A (001)-oriented surface of CoZrGe [Pnma, #62] (thickness t = 3.6 Å) was studied in r²SCAN, where its ⟨d_NN⟩ equals 2.435 Å, its distance between the top and bottom atomic planes of the slab equals 2.243 Å and its closest atom–atom distance equals 2.306 Å.
In7Te10 [R32, #155] was studied in r²SCAN, where its cell parameter a equals 15.27 Å and its cell length c equals 19.20 Å. As measured, it has a = 14.873, c = 18.91 Å (diffraction).
Substitutional aluminum on the cadmium site (3-fold site) in Tl2Cd3Sb3 [P-1, #2] (site fraction 1/12) was studied in HSE06, where its calculated max. energy gap near E_F equals 0.247 eV and its calculated energy separation between the highest filled and lowest empty states equals 0.000 eV.
Within AM05, a neutral Mg vacancy (next to 4 Mg and 4 Zr) in Mg2ZrRh [F-43m] (32-atom cell, from the pure elements) (remark: doubtful: it includes the strain energy of another functional's geometry) is found to have an E_f of -0.99 eV.
Substitutional bromine on the sulfur site in Zr3N2S [P63/mmc, #194] (site fraction 1/6) was studied in HSE06 (remark: doubtful: the cell isn't fully relaxed), where its energy of substitution equals 2.49 eV.
A (010)-oriented surface of FeMnB2 [Amm2, #38] (thickness t = 5.8 Å) was studied in PBEsol, where its electronic DOS in a window of about ±0.2 eV centered on the Fermi energy equals 0.624 states/eV per atom, its degree of spin polarisation around E_F equals -24.23 % and its highest spin magnetic moment among all atomic sites equals 2.746 Bohr magnetons.
Within r²SCAN, substitutional antimony on the arsenic site (site 4 of 5) in AlGa5PAs5 [Cm, #8] (site fraction 1/20) is found to have a cell parameter a of 17.42 Å, a lattice parameter b of 3.997 Å, a cell length c of 7.995 Å, an avg. dopant–NN distance (4 neighbors) of 2.584 Å and a relative change in volume per atom of 1.039 %.
Within PBEsol, substitutional aluminum on the nickel site (site 2 of 3) in Ni3PdFe5Mn [P4mm, #99] (with 6.67% aluminum) (remark: doubtful) is found to have an electronic DOS in a window of about ±0.4 eV centered on the Fermi energy of 0.922 states/eV per atom, a degree of spin polarisation around E_F of -18.65 %, a total spin magnetic moment of the cell of 60.91 Bohr magnetons and a highest spin magnetic moment among all atomic sites of 2.710 Bohr magnetons.
Within HSE12, substitutional lead on the silver site in Ga4CuAg [P4/mmm, #123] (site fraction 1/4) is found to have an electronic DOS in a window of about ±0.4 eV centered on the Fermi energy of 0.243 states/eV per atom.
As substituting for O in delafossite CuInO2 [R-3m] (1 in 14) was studied in PBEsol, where its energy of substitution equals 5.09 eV.
Within DD-r²SCANH, substitutional tin on the arsenic site in ZrBaAs2O8 [P-3, #147] (site fraction 1/6) is found to have a calculated energy separation between the highest filled and lowest empty states of 5.138 eV, a total spin magnetic moment of the cell of 1 Bohr magnetons and a highest spin magnetic moment among all atomic sites of 0.849 Bohr magnetons.
S substituting for P (site 1 of 5) in Al3B5P5As3 [P3m1] (1 in 15) was studied in PET-MAD-S 1.6+D3(BJ) (machine-learned potential) (remark: doubtful: the cells may differ in a second way, such as a distortion that only some of them made, so their differences needn't come from the stated change), where its energy of substitution equals 0.78 eV.
Within r²SCAN, the (001) surface of SrCaInN [Cmcm] (4.9 Å film) is found to have a ⟨d_NN⟩ of 2.485 Å, a distance between the top and bottom atomic planes of the slab of 2.841 Å and a closest atom–atom distance of 2.331 Å.
Neutral antisite iridium on the lanthanum sublattice in CoIrLaP2 [I-4m2, #119] (25-atom cell, μ_i = μ_i(pure element)) was studied in r²SCAN, where its E_f equals 4.09 eV.
Within TM, a (100)-oriented surface of PtTa4 [I4/m, #87] (thickness t = 7.1 Å) is found to have an electronic DOS in a window of about ±0.2 eV centered on the Fermi energy of 0.834 states/eV per atom.
Within rev-vdW-DF2, a two-dimensional crystal of PtSn3S8 [P2/m, #10] (N = 2 layers) is found to have an IP of 6.54 eV.
Within PBEsol, MnRh6Cd3In2 [Cmmm] is found to have an electronic DOS in a window of about ±0.4 eV centered on the Fermi energy of 0.603 states/eV per atom, a degree of spin polarisation around E_F of 22.68 %, a highest spin magnetic moment among all atomic sites of 3.668 Bohr magnetons and a ΔH_mix relative to MnRh6In5 (Cmmm) and MnRh6Cd5 (Cmmm) of -14.38 meV/atom.
Nb3Ti3Zr [P21/m, #11] was studied in rMS-RPBEl (remark: doubtful: it includes the strain energy of another functional's geometry), where its E_form equals 0.08 eV atom⁻¹.
Within TASK, the (110) surface of Pt3AgGa2 [P4/mmm] (8.1 Å film) is found to have a work function φ of 4.51 eV.
Pt2Cu3 [C2/m] was studied in r²SCAN+SOC, where its electronic DOS in a window of about ±0.4 eV centered on the Fermi energy equals 0.565 states/eV per atom.
Within LDA, a neutral Sr vacancy in Sr2CaPd3Sb4 [P-4m2] (30-atom cell, from the pure elements) (remark: doubtful: it includes the strain energy of another functional's geometry) is found to have an E_f of 3.83 eV.
Within LDA, a (10-10)-oriented surface of Al5Ni [P-3m1, #164] (thickness t = 4.9 Å) is found to have a calculated band gap of 0.00 eV.
Within r²SCAN, a neutral Ni vacancy in TiPd6Ni [P4/mmm] (32-atom cell) is found to have an electronic DOS in a window of about ±0.4 eV centered on the Fermi energy of 0.860 states/eV per atom, a degree of spin polarisation around E_F of -17.52 % and a highest spin magnetic moment among all atomic sites of 1.183 Bohr magnetons.
Within HSE06, substitutional selenium on the oxygen site (next to 2 Si) in Bi2Si3O9 [P63/m, #176] (site fraction 1/18) (remark: doubtful: it includes the strain energy of another functional's geometry) is found to have an energy of substitution of 4.79 eV.